Calculations on Sc2Mo2Cr7Co in No. 35 (near configuration) with HSE yield an electronic density of states near the Fermi level (within about 0.4 eV) of 0.584 states/eV per atom. Calculations on V7Co in No. 229 with GGA-PBEsol yield an electronic density of states near the Fermi level (within about 0.4 eV) of 1.300 states/eV per atom. With r²SCAN, we obtain for the Ba2Sr3Pd (100) surface in No. 71 (4.4-Å-thick slab) an electronic density of states near the Fermi level (within about 0.2 eV) of 1.477 states/eV per atom. Calculations on Ba substituting for Rb in Rb2NiF5 in P4/mmm (1 in 8) with r²SCAN+rVV10 yield a net spin magnetic moment per cell of 5 μB and a maximum spin magnetic moment on a single atom of 1.144 μB. Calculations on P substituting for S (5-fold site) in LaAuS2 in Pbcm (1 in 16) with r²SCAN0 (remark: doubtful) yield a calculated widest band gap in the vicinity of the Fermi level of 1.464 eV. Calculations on Sc4Pd2Al in R-3m with HSE yield an electronic density of states near the Fermi level (within about 0.4 eV) of 0.516 states/eV per atom. Calculations on Ba substituting for Sr (next to 16 In) in Sr2AuIn7 in Cmm2 (1 in 6) with GGA-PBEsol yield an electronic density of states near the Fermi level (within about 0.4 eV) of 0.322 states/eV per atom. Calculations on CrMn3Ni2 in No. 38 with GGA-PBEsol yield a mean nearest-neighbour (NN) distance of manganese for a coordination number of 12 of 2.450 angstrom. With PBEsol+U, we obtain for Heusler DyPd2Pb (remark: doubtful: the run may have ended in a false, metastable or unconverged electronic or spin state) a magnetic moment of 1.12 Bohr magnetons per atom. Calculations on a neutral Hf-on-Co antisite (10-fold site) in HfCoSn in P-62c (36-atom cell) with GGA-PBEsol yield an average outward breathing displacement of the defect's nearest neighbours of 0.099 angstrom and a greatest distance moved by any host atom of 0.147 angstrom. Calculations on a neutral lead monovacancy (VPb) in CaPtPb2O6 in No. 65 (calculated in a cell of 30 atoms) with GGA-PBEsol yield an electronic density of states near the Fermi level (within about 0.4 eV) of 0.545 states/eV per atom. When Ti (P63/mmc) is measured, the band gap is 0 eV (a metal, no gap). Calculations on ω-Ti with WC yield a calculated VBM–CBM gap of 0.00 eV. With HSE06+D3(BJ), we obtain for a sheet of CaSb2F12 in No. 5 (2-layer stack) a calculated VBM–CBM gap of 7.35 eV. With HSE06+D3, we obtain for a sheet of ordered Hf0.75Ti0.25S2 in No. 166 (1-layer) a conduction band minimum below the vacuum level of 5.25 eV. With r²SCAN, we obtain for the PbSe (11-20) surface in No. 194 (8.4-Å-thick slab) an ionization potential (IP) of 4.67 eV. With HSE, we obtain for the neutral boron interstitial (B_i) in Ti3MoSi4 in No. 36 (calculated in a cell of 32 atoms) an electronic density of states near the Fermi level (within about 0.4 eV) of 0.427 states/eV per atom. Calculations on a selenium-on-arsenic substitution (SeAs) (next to 4 Ga) in InGa2As3 in No. 157 (1 out of 18) with r²SCAN yield a unit cell dimension a of 7.157 angstrom, a c of 6.743 angstrom, a mean dopant–neighbour distance over the 4 closest atoms of 2.614 angstrom and a ΔV/V (per-atom volumes) of 1.438 %. Calculations on the Ir3Sn4 (10-11) surface in No. 166 (7.1-Å-thick slab) with r²SCAN yield an E_surf of 1.04 J m⁻². With HSE, we obtain for the (001) surface of CaLa4N4 in I4/m (7.9 Å film) (remark: doubtful: it includes the strain energy of another functional's geometry) an E_surf of 0.59 J m⁻². With SCAN+rVV10, we obtain for InGaB4As6 in No. 8 (remark: doubtful: it includes the strain energy of another functional's geometry) an energy of mixing ΔE_mix (reference states: GaB2As3 and InB2As3, both in space group Imm2) of 10.61 meV atom⁻¹. With GGA-PBEsol, we obtain for a tin-on-bismuth substitution (SnBi) in In2PBi in No. 122 (1 out of 8) (remark: doubtful) a net spin magnetic moment per cell of 0.416 μB and a maximum spin magnetic moment on a single atom of 0.053 μB. With HSE12s, we obtain for YTiCu5Pd in No. 25 a calculated VBM–CBM gap of 0.00 eV. Calculations on a neutral platinum monovacancy (VPt) (next to 2 Co, 6 Ni and 4 Pt) in CoPt6Ni5 in No. 123 (pure-element reservoirs, 48-atom supercell) with SOGGA (remark: doubtful: it includes the strain energy of another functional's geometry) yield an energy of formation of 2.26 eV. Calculations on a neutral oxygen monovacancy (v_O) (next to 4 Y) in Y6VO12 in No. 148 (pure-element reservoirs, 38-atom supercell) with r²SCAN (remark: doubtful: the cell isn't fully relaxed) yield an energy of formation of -0.07 eV.